With DFT-PBEsol, we obtain for an ordered CdSe0.5Te0.5(11-20) slab (space group R3m) (thickness t = 6.7 Å) an ionization energy of 5.41 eV.
With DFT-PBE, we obtain for a Si3Ge2C3(110) slab (space group Fmm2) (thickness t = 4.7 Å) an ionization energy of 4.43 eV.
Calculations on a 2D slab of 2H-WSSe (3-layer stack) with DFT-PBE (remark: doubtful) yield an ionization energy of 5.52 eV.
Calculations on a sheet of PbSeO3 (space group P21/m) (1 layer) with DFT (LDA) yield an ionization energy of 5.99 eV.
Calculations on a sheet of TiPI (space group P3m1) (2 layers) with PBE+D3(BJ) (remark: doubtful) yield an ionization energy of 3.78 eV.
With rev-vdW-DF2, we obtain for a Ge2Si(100) slab (space group Pmn2_1) (3.9 Å thick hydrogen-passivated film) an ionization energy of 5.07 eV.
With DFT-HSE06, we obtain for the (11-20) surface of BAlN2 (space group P3m1) (5.7 Å film) an ionization energy of 5.84 eV.
With DFT-PBE, we obtain for a GeSnSSe(11-20) slab (space group R3m) (thickness t = 8.0 Å) an ionization energy of 4.67 eV.
Calculations on a 2D slab of Sn3Se5S (space group R3) (1 monolayer) with r2SCAN+D3(BJ) (remark: doubtful) yield an ionization energy of 6.41 eV.
Calculations on a 2D slab of ordered In0.5Ga0.5S with DFT-PBEsol (remark: doubtful) yield an ionization energy of 6.55 eV.
Calculations on a (010)-oriented surface of thenardite (sodium sulfate) (space group Fddd) (thickness t = 9.8 Å) with DFT-PBEsol yield an ionization energy of 6.60 eV.
Calculations on the (100) surface of rutile TiO2 (space group P42/mnm) (9.2 Å film) with DFT-r2SCAN yield an ionization energy of 8.03 eV. In experiments on TiO2 (P42/mnm), the ionisation energy is 8.2 eV ((110) face).
Calculations on an InAl2P3(100) slab (space group I-4m2) (thickness t = 5.9 Å) with DFT-PBEsol yield an ionization energy of 5.45 eV.
Calculations on the (100) surface of K5Cl3Br2 (space group Immm) (6.7 Å film) with DFT-PBE yield an ionization energy of 5.27 eV.
With DFT-PBEsol, we obtain for an Al5GaN6(10-10) slab (space group P31m) (thickness t = 9.4 Å) an ionization energy of 5.89 eV.
With rVV10, we obtain for a 2D slab of ScBiSb2Te6 (space group Cm) (1 monolayer) (remark: doubtful) an ionization energy of 5.60 eV.
Calculations on a wolframite-type scandium tantalate(010) slab (thickness t = 11.3 Å) with WC yield an ionization energy of 6.76 eV.
With rev-vdW-DF2, we obtain for a 2D slab of ordered W0.5Mo0.5Te2 (space group Cm) (2-layer stack) (remark: doubtful) an ionization energy of 4.96 eV.
Calculations on an ordered Sn0.5Ge0.5(100) slab (space group Pmna) (4.3 Å thick hydrogen-passivated film) with DFT-r2SCAN yield an ionization energy of 5.06 eV.
With DFT-PBEsol, we obtain for an ordered Cs0.5Rb0.5O(100) slab (space group Imm2) (thickness t = 6.3 Å) an ionization energy of 1.94 eV.
With HSE06@PBE, we obtain for a 2D slab of Ga6Te3Se2S (remark: doubtful) an ionization energy of 5.93 eV.
Calculations on an ordered Sc0.5In0.5N(001) slab (space group I4_1/amd) (thickness t = 4.5 Å) with LAK yield an ionization energy of 3.89 eV.
With r2SCAN+D4, we obtain for a zinc-blende cadmium oxide(110) slab (thickness t = 5.5 Å) an ionization energy of 5.69 eV.
Calculations on a ZrSiC2(10-10) slab (space group P6_3mc) (thickness t = 8.6 Å) with DFT-PBEsol yield an ionization energy of 3.17 eV.
With DFT-r2SCAN, we obtain for a rock-salt tin telluride(001) slab (space group Fm-3m) (thickness t = 9.4 Å) an ionization energy of 4.28 eV.
Calculations on a 2D slab of CdPSe3 (space group R-3) (1 monolayer) with rev-vdW-DF2 yield an ionization energy of 5.79 eV.
Calculations on a wurtzite indium antimonide(11-20) slab (thickness t = 6.9 Å) with DFT (LDA) yield an ionization energy of 5.07 eV. In experiments on InSb (F-43m), the ionisation energy is 4.77 eV (photothreshold).
Calculations on a 2D slab of 1T-platinum diselenide (space group P-3m1) (1 monolayer) with DFT (LDA) yield an ionization energy of 5.90 eV.
With DFT-PBE, we obtain for an InAl2N3(110) slab (space group Cmc2_1) (thickness t = 4.9 Å) an ionization energy of 4.97 eV.
Calculations on an ordered CdS0.5Se0.5(11-20) slab (space group P3m1) (thickness t = 8.4 Å) with PBE0@PBE yield an ionization energy of 6.96 eV.
Calculations on an In2GaAs3(010) slab (space group Cc) (thickness t = 19.0 Å) with DFT-PBE yield an ionization energy of 4.83 eV.
With r2SCAN+D3(BJ), we obtain for a 2D slab of MoSeTe (space group R3m) (3-layer stack) (remark: doubtful) an ionization energy of 5.67 eV.